Calculated properties

According to PBEsol, BS3Y in C2/m (+2.25% biaxial strain in the (001) plane, other dimensions held) has a lowest optical phonon at the zone centre (negative if imaginary) of 102.9 cm⁻¹.
At the rVV10 level, In4SSe2Te in Cm (-4.5% biaxial strain in the (100) plane) shows a lowest optical phonon at the zone centre (negative if imaginary) of 36.86 cm⁻¹.
According to PBEsol, BaO4Sr3 in Cmmm has a lowest optical phonon at the zone centre (negative if imaginary) of 83.78 cm⁻¹, a mean lattice thermal conductivity at 300 K of 3.687 W/(m K) and a mean lattice thermal conductivity at 300 K with a single isotope of each element of 3.691 W/(m K).
According to r2SCAN+D3(BJ), Na2RbSe4Ta in I-42m has a lowest optical phonon at the zone centre (negative if imaginary) of 44.37 cm⁻¹, a mean electronic relative permittivity of 4.063, a long-wavelength refractive index (mean over directions) of 2.016 and a birefringence (extraordinary less ordinary index) of 0.009.
According to r2SCAN, CaMg2Ni2 in I4/mmm has a density of 3.621 g/cm³, a mean distance to the nearest neighbour of 2.577 Å, a lattice constant a of 4.158 Å, a lattice constant c of 10.93 Å and a mean distance from the Ni site to its 5 nearest neighbours of 2.553 Å.
At the PBEsol level, beta-MoSi2 in P6222 shows an elastic constant C44 of 148.8 GPa, a Poisson's ratio (Hill average) of 0.210, a longitudinal speed of sound in a polycrystal of 8.258 km/s, a transverse speed of sound in a polycrystal of 5.002 km/s and an elastic Debye temperature of 695.6 K. As measured, MoSi2 (I4/mmm) has a Poisson's ratio of 0.15 (single crystal, ultrasonic pulse echo at room temperature) and a Debye temperature of 684 K.
At the SCAN+rVV10 level, Li5Cd4 in P-3m1 shows a calculated band gap of 0.00 eV.
According to PBEsol, Cd3Sc3As3SeS2 in Cm (remark: doubtful: it relaxed to a cell whose proportions differ from the given one's by over 8%) has an electron effective mass of 0.22 electron masses.